First-principles data

Mg3Y3AgCuZn (P-6), neutral Y vacancy (VY), relative to the pure elements, supercell of 27 atoms
functional: MACE-MPA-0 (machine-learned potential)
formation enthalpy: 2.32 eV

Sc6Sn2O (Fm-3m)
functional: r²SCAN
DOS within ~0.2 eV of E_F: 1.230 states/eV per atom

VIr2 (I41/amd)
functional: GGA-PBEsol
calculated energy band gap: 0.00 eV

Ti3Ir (Fm-3m), neutral Ti vacancy (VTi) (next to 8 Ti), supercell of 32 atoms
functional: r2SCAN+rVV10
DOS within ~0.4 eV of E_F: 1.373 states/eV per atom

Rh3Ga, (111) film, about 13 Å thick, with In for the outermost Ga
functional: HSE
calculated energy band gap: 0.00 eV

CuPt2NiAl4 (Pmmm)
functional: r2SCAN+rVV10
calculated energy band gap: 0.00 eV

SiSe (Cmc21), sheet, 2-layer
functional: r2SCAN+D3(BJ)
electron affinity (EA): 4.14 eV

Mo3B2 (P4/mbm)
functional: GGA-PBEsol
cell parameter a: 5.986 Å
c lattice constant: 3.123 Å
experiment: a = 6, c = 3.15 Å (U3Si2 type)

CsKNa2Se2 (P4mm)
functional: rSCAN
reciprocal of the direction-averaged inverse hole effective mass: 1.229 m0

Ag13In2 (P-1)
functional: GGA-PBEsol
lowest q = 0 optical phonon frequency ν_opt (minus sign if imaginary): 53.53 cm-1

In2Al2Ga2Te5Se (Cm)
functional: HSE06+D3
enthalpy of mixing ΔH_mix from the Cm end members In2Ga4Te5Se and In2Al4Te5Se: 1.498 meV atom⁻¹

MgZn5Se6 (P-62m)
functional: GGA-PBEsol
volume per atom: 22.4 Å^3/atom

Ruddlesden–Popper Sr3Ti2O7, Na on the Sr site (NaSr) (12-fold site), 1 of 6 replaced
functional: MACE-MPA-0 (machine-learned potential)
substitution energy E_sub: 4.10 eV

chalcopyrite ZnGeN2, (1 1 0) slab, t_film = 9.6 Å
functional: HSEsol
electron affinity (EA): 3.94 eV

Ti5CuSb2 (C2/c), Zn on the Cu site (ZnCu), 1 of 4 replaced
functional: r²SCAN
cell parameter a: 11.60 Å
cell length b: 10.41 Å
c lattice constant: 5.134 Å
mean dopant–neighbour distance over the 10 closest atoms: 2.687 Å
volume change per atom: 0.316 %

Mg5In6Al (Immm)
functional: r²SCAN
DOS within ~0.4 eV of E_F: 0.379 states/eV per atom

Zr4Sn2CN (P-3m1), (11-20) slab, t_film = 8.3 Å
functional: r²SCAN
surface energy per unit area: 1.73 J/m²

HfMoGe (Pnma), (0 0 1) slab, t_film = 8.3 Å
functional: r²SCAN
vacuum work function: 4.36 eV

Cu3BiSe4 (Pmn21), (0 1 0) slab, t_film = 13.7 Å
functional: r²SCAN
average nearest-neighbour interatomic distance: 2.405 Å
distance between the top and bottom atomic planes of the slab: 12.05 Å
shortest interatomic distance d_min: 2.295 Å

VPd3Cu2 (P4/mmm), (1 0 1) slab, t_film = 13.2 Å
functional: DFT-LDA
vacuum work function: 4.72 eV

Ta3NbRu12 (Im-3m)
functional: GGA-PBEsol
bulk modulus: 303 GPa

defect chalcopyrite CdAl2S4, neutral Al vacancy (VAl) (site 1 of 2), supercell of 35 atoms
functional: r²SCAN
calculated width of the largest electronic gap close to E_F: 1.435 eV
calculated energy gap between occupied and unoccupied states: 0.000 eV
experiment: undoped CdAl2S4 (I-4): band gap 3.82 eV (single crystal, 295 K, transmittance and reflectance)

Ba2TaAs3 (Cmcm), (1 0 0) slab, t_film = 6.4 Å
functional: HISS
vacuum work function: 2.20 eV

HfTiSi2O8 (Immm)
functional: HISS
calculated direct band gap: 3.920 eV